Within r2SCANh, AgPbTeF in P4/nmm is found to have a calculated smallest direct gap of 2.138 eV.
ordered CdSe0.6Te0.4 in #44 (+1.6% equibiaxial strain in (010), other strain components zero) was studied in DD-r2SCANH+SOC, where its calculated smallest direct gap equals 1.357 eV. When CdSe0.6Te0.4 (hexagonal, P63mc) is measured, the band gap is 1.55 eV (film, optical absorption).
Within r2SCAN, bismuth sulfide (Bi2S3) in #167 is found to have a calculated smallest direct gap of 1.617 eV. Experimentally, Bi2S3 (Pnma) has a smallest direct gap of 1.7 eV (electrodeposited film).
AgMgZn in #187 was studied in HSE06, where its calculated band gap equals 0.00 eV.
TiF in R-3m (at 3 GPa) was studied in r2SCAN+D3(BJ), where its density of states within about 0.2 eV of the Fermi level equals 0.313 states/eV per atom and its mean Fermi velocity equals 1.647 10⁵ m/s.
AlCd4Zn2 in #139 was studied in MACE-MPA-0 (machine-learned potential) (remark: doubtful: it relaxed to a cell whose proportions differ from the given one's by over 8%), where its volume equals 21.4 Å³/atom.
AgAuCaLa in #216 was studied in PET-OMat-S (machine-learned potential), where its longitudinal speed of sound in a polycrystal equals 3.212 km/s, its transverse speed of sound in a polycrystal equals 1.637 km/s and its elastic Debye temperature equals 184.1 K.
Within TM, AlC2Hf4P in #187 (same cell size and shape as Hf4InPC2) is found to have a density of states within about 0.2 eV of the Fermi level of 0.407 states/eV per atom.
CsO2PS in #71 was studied in TASK, where its calculated band gap equals 4.50 eV.
MgPb5Te7Zn in #160 was studied in r2SCAN+rVV10, where its hole mass (harmonic mean over directions) equals 0.522 m_e.
Be2MgS2Se in #9 was studied in PBEsol, where its highest zone-centre vibration of the computed cell equals 560.8 cm⁻¹ and its energy of mixing from MgBe2Se3 and MgBe2S3 in the Cc structure equals 3.427 meV/atom.
ordered Ba0.5Sr0.5Si4O9 in #149 was studied in PBEsol, where its mean electronic relative permittivity equals 2.898, its long-wavelength refractive index (mean over directions) equals 1.702 and its birefringence (extraordinary less ordinary index) equals -0.020.
AgGa6Zn in #123 was studied in PET-OMat-S (machine-learned potential), where its elastic constant C11 equals 43.35 GPa, its elastic constant C12 equals 51.01 GPa, its elastic constant C13 equals 44.43 GPa, its elastic constant C33 equals 53.63 GPa and its elastic constant C44 equals 0.62 GPa.
CoGe2IrLa in #119 was studied in SevenNet-0 (machine-learned potential), where its shear modulus (Hill average) equals 29.09 GPa, its Young's modulus (Hill average) equals 80.27 GPa, its elastic constant C11 equals 158.5 GPa, its elastic constant C12 equals 85.51 GPa, its elastic constant C13 equals 93.71 GPa and its elastic constant C33 equals 137.6 GPa.
Within MVS, Br4Cl2HfTl2 in #12 is found to have a calculated band gap of 3.53 eV.
Within PBEsol, Cu7Al in Fm-3m is found to have an electron-phonon coupling constant λ of 0.173 and an electrons' mean free path at 300 K of 24.32 nm.
AuBiRb2 in #63 (same cell size and shape as Rb2AgBi) was studied in r2SCAN (remark: without LO-TO splitting), where its highest zone-center phonon frequency equals 144 cm-1.
Within PBEsol, Cu2PbS4Zn in #121 is found to have a formation energy of -0.39 eV/atom.
ordered Mg0.5Hg0.25Zn0.25S in #160 was studied in LAK (remark: doubtful: it includes the strain energy of another functional's geometry), where its formation energy equals -1.12 eV/atom.
Within r2SCAN, C4Mo2TaW in #156 is found to have a density of states within about 0.2 eV of the Fermi level of 0.321 states/eV per atom.
Within r2SCAN-L, ordered Cd0.75Hg0.25TlCl in #121 (ε_biax = -1.2% in the (001) plane) is found to have a calculated band gap of 0.00 eV.
Within SevenNet-l3i5 (machine-learned potential), SrRh2B2N in I4/mmm (at 10 GPa) is found to have a lowest optical phonon at the zone centre (negative if imaginary) of 116.2 cm⁻¹.
Be2CdS2Se in #44 was studied in DD-r2SCANH, where its calculated band gap equals 3.20 eV.
NbVO5 in Pmn21 (+0.8% biaxial strain in the (001) plane) was studied in PBEsol, where its lowest optical phonon at the zone centre (negative if imaginary) equals 27.20 cm⁻¹, its mean electronic relative permittivity equals 5.565 and its long-wavelength refractive index (mean over directions) equals 2.359.